formula & space group & case & functional & computed band gap [eV] & experiment \\
\hline
Ti2MoPt & P4/mmm & - & OFR2 & 0.0 & - \\
(11-20)-oriented KZnP surface & P6_3/mmc & film 6.1 angstroms in thickness & PBEsol+D3(BJ) & 1.1 & - \\
HfZr2S6 & R-3 & freestanding sheet, 2 monolayers & HSE06+D3 & 2.0 & - \\
Au2Ag8Zn & - & (001)-oriented slab, thickness: approx. 12 Å, indexing: ordered cell & r²SCAN & 0.0 & - \\
ordered Cs2SeTe1.5S0.5 & P1 & - & HSEsol & 1.3 & - \\
MgRh3In2 & P4/mmm & (110) surface, 4.5 Å film & TM & 0.0 & - \\
NbW2S3Te3 & Cm & freestanding sheet, 3 monolayers & rev-vdW-DF2 & 0.0 & - \\
(1 0 1)-oriented Nb5VW4 surface & P4/mmm & film 9.4 angstroms in thickness & HSE & 0.0 & - \\
(0 0 1)-oriented Ti2Rh surface & Cmcm & film 6.5 angstroms in thickness & r²SCAN & 0.0 & bulk Ti2Rh (phase not stated): band gap = 0 eV (a metal, no gap) \\
thallium metaphosphate & P2_1/c & - & HSE12s & 5.1 & - \\
BiAlO3 & - & (001)-oriented slab, roughly 10 angstroms thick, using the ordered phase's crystallographic axes, outermost bismuth atoms replaced by yttrium & HSE & 4.2 & - \\
ScCoFeGe2 & I-4m2 & (100) surface, 7.7 Å film & HISS & 0.0 & - \\
Fe3Sn & - & (10-10)-oriented slab, ~9 Å thick, outermost Sn replaced by Pb & HSE & 0.0 & - \\
HfTaVC2 & R3m & (11-20) surface, 7.8 Å film & HSE & 0.0 & - \\
ScInCrF6 & C2 & - & TASK & 1.8 & - \\
Fr2WBr6 & - & (111) film, about 12 Å thick (on the ordered crystal's own axes), with I for the outermost Br & BEEF-vdW & 0.0 & - \\
AcLaTl2TeSe3 & Pm & - & HSE & 2.3 & - \\
La2YScO6 & P-6m2 & - & HSE & 3.0 & - \\
(1 0 0)-oriented BaMgAg surface & P4/nmm & film 7.0 angstroms in thickness & HSE & 0.0 & - \\
Mn2CoZn & P4mm & - & HISS & 0.0 & - \\
(1 0 0)-oriented BaSrBiF2 surface & I4mm & film 8.2 angstroms in thickness & HSE & 0.0 & - \\
HfZrPt2GaBi & I-4 & - & WC & 0.9 & - \\
ordered ZrMo1.5W0.5O8 & P1 & - & HSE & 4.4 & - \\
Mg2Pd5Au5 & C2/m & - & vdW-DF-C09 & 0.0 & - \\
Ba2MgAu & - & (110)-oriented slab, roughly 8 angstroms thick, using the ordered phase's crystallographic axes, outermost gold atoms replaced by silver & HSE03 & 0.0 & - \\
CrRu3 & Pmmn & - & PBEsol+DMFT & 0.0 & - \\
MgLu2Ge2 & P4/mbm & - & GGA-PBEsol & 0.0 & - \\
(1 0 0)-oriented Ru2Co3 surface & C2/m & film 7.2 angstroms in thickness & HSE & 0.0 & - \\
(0 1 0)-oriented Ga2AlBAs4 surface & Cm & film 7.7 angstroms in thickness & optPBE-vdW & 0.8 & - \\
HfTi2Te6 & P-31c & - & rev-vdW-DF2 & 0.0 & - \\
MnFeRhSi & F-43m & - & GGA-PBEsol & 0.0 & - \\
(1 1 0)-oriented strontium pyrovanadate surface & C2/m & film 5.9 angstroms in thickness & HSE & 5.0 & bulk Sr2V2O7 (P-1): band gap = 2.97 eV (powder, UV-visible absorption edge) \\